Calculated properties

[PBE0@PBE] ordered Cd0.75Hg0.25S (P3m1), ε_[11-20] = -2%, uniaxial: calculated bandgap energy = 2.13 eV
[GW (G0W0 from PBE)] TiSiC2 (R3m), +1.6% uniaxial strain along [0001]: calculated bandgap energy = 1.71 eV
[LAK] Mo3ReS5Se3 (P3m1), ε_biax = +1.6% in the (0001) plane: calculated bandgap energy = 0.00 eV
[HSE06] LaPbAlTiO6 (I-4m2): calculated bandgap energy = 3.85 eV
[HSE06] PbZnS2 (P3m1): calculated bandgap energy = 1.39 eV
[PBE] NaGaTe2 (I4/mcm) (remark: doubtful: the gap is so narrow that the bands may be crossed or inverted): calculated bandgap energy = 0.12 eV
[HSE06@PBE] ordered InSe0.5S0.5 (Pmn21), ε_biax = -0.8% in the (001) plane: calculated bandgap energy = 1.77 eV
[PBEsol] K5CuSe3 (P-62m): calculated bandgap energy = 0.61 eV
[GW (G0W0 from PBE)] iodine trifluoride (Cmc21): calculated bandgap energy = 4.85 eV
[PBEsol] PbZn4SeTe4 (R3m), cell parameters taken from PbCd4SeTe4: calculated bandgap energy = 0.17 eV
[GLLB-SC] ordered SrHf0.5Zr0.5O3 (I4/m): calculated bandgap energy = 6.87 eV
[PBEsol] TiPt2IrSi4 (Pm): calculated bandgap energy = 0.00 eV
[PBE] ordered Ga0.875Al0.125As (P-4m2): calculated bandgap energy = 0.71 eV
[PBE] HfSi3C2Ge2 (P3m1), at p = 12 GPa: calculated bandgap energy = 0.00 eV
[LDA] gamma-copper(I) bromide (F-43m): calculated bandgap energy = 0.37 eV; vs expt.: band gap 3.07 eV (zincblende, 4 K, two-photon absorption)
[LDA] cesium germanium iodide (Pnma): calculated bandgap energy = 2.09 eV; vs expt.: CsGeI3 (phase not stated): band gap 1.6 eV (approximate value)
[PBEsol] SrPbZrNbO6 (P4mm), at 5 GPa: calculated bandgap energy = 0.00 eV
[PBE0@PBE] GaAl3N4 (P3m1), +1.5% biaxial strain in the (0001) plane: calculated bandgap energy = 5.21 eV; vs expt.: Al0.75Ga0.25N (alloy, wurtzite, P63mc): band gap 5.25 eV (film, 300 K, deep-UV photoluminescence)
[PBEsol] PbSnI6 (R3): calculated bandgap energy = 0.59 eV
[PBE0@PBE] ordered Sn0.25Ge0.25Si0.5O2 (C2), ε_biax = +2% in the (010) plane, all other strains zero: calculated bandgap energy = 6.13 eV
[HSE06] ordered Ta0.5Nb0.5AsO5 (Pm): calculated bandgap energy = 1.63 eV
[HSEsol] ordered K0.5Rb0.5Au (Fm-3m): calculated bandgap energy = 0.15 eV
[RPBE] CuCo3 (Cmmm), cell parameters taken from IrCo3: calculated bandgap energy = 0.00 eV
[WC] VMnFe4 (P-6m2), ε_biax = +1.5% in the (0001) plane (remark: doubtful): calculated bandgap energy = 0.00 eV